NiAuAg₆In₄ [Cm], +2% biaxial strain in the (010) plane; GGA-PBEsol; calculated band gap 0.0 eV
Ge₂SiN₄ [Cc], -2.4% biaxial strain in the (001) plane; HSE06@PBE; calculated band gap 4.4 eV
SnSiGe2 [P3m1], +1.5% biaxial strain in the (0001) plane; HSE (remark: doubtful: the step to a band edge, which was taken from another method's bands, may not hold here); calculated band gap 0.0 eV
AlB2-type CaSi2 [P6/mmm]; GGA-PBE; calculated band gap 0.0 eV; vs expt.: CaSi2 (3-layer polytype, R-3m): band gap 0 eV (metallic, no gap)